DFT results

When Bi2Sr2O5 (space group Pnma) is calculated with HSEsol, the calculated largest Eg near the Fermi energy is 3.179 eV and the calculated ε(lowest unoccupied) − ε(highest occupied) is 3.179 eV.
We ran DFT-r2SCAN on a neutral missing oxygen atom in GaPOS3 (space group P1) (36-atom cell) and found that its calculated largest Eg near the Fermi energy is 2.610 eV and its calculated ε(lowest unoccupied) − ε(highest occupied) is 2.610 eV.
When a substitutional tantalum impurity at the lutetium site in Sn2Lu2O7 (space group Fd-3m) (1 in 8) is calculated with DFT-r2SCAN, the calculated largest Eg near the Fermi energy is 2.135 eV and the calculated ε(lowest unoccupied) − ε(highest occupied) is 2.135 eV.
We ran B3LYP on Sn3Sr9O2 (space group P-3m1) and found that its calculated largest Eg near the Fermi energy is 0.825 eV and its calculated ε(lowest unoccupied) − ε(highest occupied) is 0.825 eV.
When wolframite-type ScNbO4 (space group P2/c) is calculated with DFT (LDA), the calculated largest Eg near the Fermi energy is 3.547 eV and the calculated ε(lowest unoccupied) − ε(highest occupied) is 3.547 eV. Experimentally, ScNbO4 (P2/c) has an optical gap of 4.8 eV (from a fit with excitons, not a Tauc plot, at room temperature, by diffuse reflectance, on a powder).
When a substitutional vanadium impurity at the niobium site in GaCo2Nb2Sb (space group I-42d) (1 in 8) is calculated with DFT-r2SCAN, the calculated largest Eg near the Fermi energy is 0.860 eV and the calculated ε(lowest unoccupied) − ε(highest occupied) is 0.860 eV.
When a substitutional cesium impurity at the potassium site in pyrochlore NbKO3 (1 in 8) is calculated with evGW0@PBEsol, the calculated largest Eg near the Fermi energy is 4.041 eV and the calculated ε(lowest unoccupied) − ε(highest occupied) is 4.041 eV.
We ran PBE0 on Ga3InP2As2 (space group R3m) and found that its calculated largest Eg near the Fermi energy is 1.679 eV and its calculated ε(lowest unoccupied) − ε(highest occupied) is 1.679 eV.
We ran r²SCANh on a neutral missing sodium atom in RuLuNaH6 (space group F-43m) (36-atom cell) and found that its calculated largest Eg near the Fermi energy is 2.976 eV, its calculated ε(lowest unoccupied) − ε(highest occupied) is 0.000 eV, its M_tot per cell is 1 Bohr magnetons and its maximum local spin moment is 0.214 Bohr magnetons.
We ran DFT (LDA) on a neutral Na vacancy in NaMnO4 (space group P21/c) (24-atom cell) and found that its calculated largest Eg near the Fermi energy is 1.488 eV and its calculated ε(lowest unoccupied) − ε(highest occupied) is 0.126 eV.
We ran HSEsol+SOC on a substitutional gallium impurity at the indium site (site 1 of 4) in a sheet of ordered InSe0.75S0.25 (6.25% Ga) and found that its calculated largest Eg near the Fermi energy is 2.239 eV and its calculated ε(lowest unoccupied) − ε(highest occupied) is 2.239 eV.
When a substitutional sulfur impurity at the fluorine site in AgAuF6 (space group P312) (1 in 18) is calculated with RS-DDH, the calculated largest Eg near the Fermi energy is 2.210 eV, the calculated ε(lowest unoccupied) − ε(highest occupied) is 2.210 eV, the M_tot per cell is 1 Bohr magnetons and the maximum local spin moment is 0.590 Bohr magnetons.
When a neutral O interstitial in InAl5P2As4 (space group Pm) (24-atom cell) is calculated with DFT-HSE06, the calculated largest Eg near the Fermi energy is 1.918 eV and the calculated ε(lowest unoccupied) − ε(highest occupied) is 1.918 eV.
When Sn substituting for Ge (next to 2 Ge and 2 Si) in SiGe (space group P-4m2) (1 in 32) is calculated with evGW0@PBEsol, the calculated largest Eg near the Fermi energy is 0.593 eV and the calculated ε(lowest unoccupied) − ε(highest occupied) is 0.593 eV. As measured, Si0.5Ge0.5 (alloy, amorphous) has an optical gap of 1.45 eV (film, hydrogenated a-Si,Ge:H, about 50 at.% Ge, glow discharge, Tauc plot).
We ran HSE12 on As substituting for Te in AgAlTe2 (space group I-42d) (1 in 16) and found that its calculated largest Eg near the Fermi energy is 1.595 eV, its calculated ε(lowest unoccupied) − ε(highest occupied) is 0.717 eV, its M_tot per cell is 1 Bohr magnetons and its maximum local spin moment is 0.325 Bohr magnetons. Experiment gives undoped AgAlTe2 (chalcopyrite, I-42d) a band gap of 2.2 eV.
When a two-dimensional crystal of MgTeMoO6 is calculated with HSEsol, the calculated largest Eg near the Fermi energy is 4.328 eV and the calculated ε(lowest unoccupied) − ε(highest occupied) is 4.328 eV.
When Pb substituting for Sn in Cu2CdSnS2Se2 (space group C2) (1 in 4) is calculated with PBE0+SOC (remark: doubtful), the calculated largest Eg near the Fermi energy is 1.351 eV.
When a neutral Cu-on-Fe antisite in Cu2FeSiSe4 (space group Fmm2) (32-atom cell) is calculated with PBE0 (remark: doubtful: the moment doesn't fit the electron count, so bands are partly filled on this k-mesh), the calculated largest Eg near the Fermi energy is 1.792 eV, the calculated ε(lowest unoccupied) − ε(highest occupied) is 0.000 eV, the M_tot per cell is 3.75 Bohr magnetons and the maximum local spin moment is 3.453 Bohr magnetons.
We ran DFT-r2SCAN on TiHf2SiO8 (space group I-4m2) and found that its calculated largest Eg near the Fermi energy is 4.240 eV and its calculated ε(lowest unoccupied) − ε(highest occupied) is 4.240 eV.
We ran DFT-HSE06 on PbCaSr2Se4 (space group P2/m) and found that its calculated largest Eg near the Fermi energy is 2.913 eV and its calculated ε(lowest unoccupied) − ε(highest occupied) is 2.913 eV.
We ran DFT-r2SCAN on a neutral missing antimony atom in CuRb2Cs3Sb2 (space group R-3m) (32-atom cell) and found that its calculated largest Eg near the Fermi energy is 0.496 eV and its calculated ε(lowest unoccupied) − ε(highest occupied) is 0.211 eV.
When F substituting for O (site 2 of 2) in Mn3B2O6 (space group Pnnm) (1 in 24) is calculated with DFT-HSE06 (remark: not the ground state), the calculated largest Eg near the Fermi energy is 1.910 eV, the calculated ε(lowest unoccupied) − ε(highest occupied) is 1.213 eV, the M_tot per cell is 59 Bohr magnetons and the maximum local spin moment is 4.455 Bohr magnetons.
When neutral antisite tellurium on the selenium sublattice (site 1 of 4) in Cd6SSe4Te (space group Cm) (36-atom cell) is calculated with CAM-B3LYP, the calculated largest Eg near the Fermi energy is 3.932 eV and the calculated ε(lowest unoccupied) − ε(highest occupied) is 3.932 eV.
When Ac2SrS2H4 (space group I4/mmm) is calculated with DFT-HSE06, the calculated largest Eg near the Fermi energy is 2.243 eV and the calculated ε(lowest unoccupied) − ε(highest occupied) is 2.243 eV.
When Ti3Cu2O8 (space group C2/m) is calculated with DFT-HSE06 (remark: not the ground state), the calculated largest Eg near the Fermi energy is 3.127 eV, the calculated ε(lowest unoccupied) − ε(highest occupied) is 3.127 eV and the maximum local spin moment is 0.769 Bohr magnetons.
When Al5NAs4 (space group Cm) is calculated with DFT-HSE06, the calculated largest Eg near the Fermi energy is 1.313 eV and the calculated ε(lowest unoccupied) − ε(highest occupied) is 1.313 eV.
We ran r²SCAN+D3(BJ) on SbSe23Cl12 (space group Cm) and found that its calculated largest Eg near the Fermi energy is 0.590 eV and its calculated ε(lowest unoccupied) − ε(highest occupied) is 0.000 eV.
We ran DFT-HSE06 on a substitutional selenium impurity at the sulfur site (4-fold site) in AlAgS2 (space group P3m1) (5.56% Se) and found that its calculated largest Eg near the Fermi energy is 2.736 eV and its calculated ε(lowest unoccupied) − ε(highest occupied) is 2.736 eV. As measured, undoped AlAgS2 (chalcopyrite, I-42d) has a band gap of 3.13 eV.
We ran DFT-r2SCAN on a substitutional sulfur impurity at the oxygen site (2-fold site) in Fe2BaB2O7 (space group R32) (1 in 28) (remark: not the ground state) and found that its calculated largest Eg near the Fermi energy is 1.611 eV and its calculated ε(lowest unoccupied) − ε(highest occupied) is 1.611 eV.
When a substitutional nitrogen impurity at the oxygen site (site 4 of 4) in NbTaSc2O8 (space group C2) (1 in 32) is calculated with DFT-PBEsol (remark: doubtful: this method may have relaxed the cell to another structure than the given one), the calculated largest Eg near the Fermi energy is 2.126 eV and the calculated ε(lowest unoccupied) − ε(highest occupied) is 0.735 eV.
We ran rev-vdW-DF2 on neutral antisite mercury on the tellurium sublattice (next to 3 Cd and 1 Hg) in HgCd4S3Te2 (space group Cm) (30-atom cell) and found that its calculated largest Eg near the Fermi energy is 0.472 eV and its calculated ε(lowest unoccupied) − ε(highest occupied) is 0.472 eV.
When a substitutional lithium impurity at the copper site in stannite SnHgCu2Te4 (25% Li) is calculated with PBEsol0, the calculated largest Eg near the Fermi energy is 1.270 eV and the calculated ε(lowest unoccupied) − ε(highest occupied) is 1.270 eV.